Simulation summary

| Crystal | Symmetry | System | Functional | Remark | Average volume per atom [Å³ per atom] | experimental value |
|---|---|---|---|---|---|---|
| Nb2TaGeO8 | Pmm2 | - | GGA-PBEsol | - | 10.5 | - |
| I4MnPb | R-3m | +1% biaxial strain parallel to (0001) | PBE+D3(BJ) | - | 37.0 | - |
| MgZnO$_{2}$ | C2/m | +3% biaxial strain in the (001) plane | rigid-ion Morse (force field) | - | 9.7 | - |
| IrNi$_{3}$Si$_{4}$ | Pm | - | PET-OMat-S (machine-learned potential) | - | 12.8 | - |
| CuAu-type InGaP$_{2}$ | - | - | revTPSS | - | 23.0 | - |
| Sc$_{3}$In$_{2}$Al$_{3}$N$_{8}$ | Cm | +2.25% biaxial strain in the (010) plane | GGA-PBE | - | 11.1 | - |
| K$_{2}$HCl | P4/mbm | - | PET-OMAD-S (machine-learned potential) | - | 23.9 | - |
| LiBiTe$_{2}$ | R-3m | - | PW91 | - | 30.0 | - |
| MgTi2O4 | I4/mmm | - | GGA-PBE | - | 11.1 | - |
| CdHgS$_{2}$ | P-4m2 | - | Stillinger-Weber (force field) | - | 25.0 | - |
| alpha-cristobalite-type carbon dioxide | - | at 6 GPa | SevenNet-0 (machine-learned potential) | - | 7.2 | CO2 (Pa-3) at ambient pressure: volume 14.82 Å³/atom (150 K, diffraction) |
| TiMoN$_{2}$ | P-6m2 | - | LDA | - | 9.4 | - |
| Lu2InGaSe6 | P-6m2 | at 6 GPa | GGA-PBEsol | - | 24.3 | - |
| MoCrNi$_{2}$ | P4/mmm | +2.4% biaxial strain in the (001) plane | GGA-PBE | doubtful | 12.5 | - |
| vanadium(III) oxyfluoride (VOF) | R-3m | - | GGA-PBEsol | - | 9.5 | - |
| Sr2HfRuO6 | P4/mcc | - | SevenNet-0 (machine-learned potential) | - | 13.3 | - |
| TaNb$_{3}$N$_{4}$ | Pmm2 | -3% uniaxial strain along [010] | GGA-PBE | - | 10.7 | - |
| Ru$_{2}$CoIrSi$_{8}$ | R3m | - | GGA-PBEsol | - | 14.3 | - |
| hexagonal molybdenum monophosphide | - | -1.6% uniaxial strain along [0001] | SevenNet-0 (machine-learned potential) | - | 14.6 | unstrained MoP (P-6m2): volume 14.35 Å³/atom (diffraction) |
| gamma-Nb4N3 | I4/mmm | -0.8% biaxial strain in the (001) plane | PET-OMAD-S (machine-learned potential) | - | 11.5 | - |
| Li$_{2}$ZrWO$_{6}$ | R3 | - | PET-OMat-S+D3(BJ) (machine-learned potential) | - | 10.8 | - |
| θ-Ga2Cu | P4/mmm | - | PW91 | - | 17.4 | volume 15.59 Å³/atom (diffraction) |
| TiO2(B) | C2/m | - | GGA-PBEsol | - | 11.8 | TiO2 (P42/mnm): volume 10.41 Å³/atom (diffraction) |
| TiNiCuAl | P4mm | -1.2% biaxial strain in the (001) plane | GGA-PBEsol | - | 12.8 | - |
| AlBNP | P3m1 | - | GGA-PBE | - | 11.6 | - |
| ScIrSi$_{3}$ | I4mm | +3% uniaxial strain along [110] | GGA-PBEsol | - | 16.3 | - |
| ScSb$_{3}$Se$_{4}$Te$_{2}$ | R3m | -1% uniaxial strain along [0001] | PBE+D3(BJ) | - | 27.0 | - |
| half-Heusler TiPtGe | F-43m | -1% biaxial strain in the (111) plane | GGA-PBEsol | - | 17.1 | - |
| TiNbN$_{2}$ | P-6m2 | - | GGA-PBE | - | 10.4 | - |
| B$_{2}$NP | Pmm2 | at 1.5 GPa | GFN1-xTB (tight binding) | doubtful | 11.2 | - |
| PtBiSb | R3 | - | PET-MAD-S 1.6 (machine-learned potential) | - | 24.4 | - |
| sodium lanthanum titanate (NaLaTi$_{2}$O$_{6}$) | Fm-3m | at 1.5 GPa | SevenNet-0 (machine-learned potential) | - | 11.8 | - |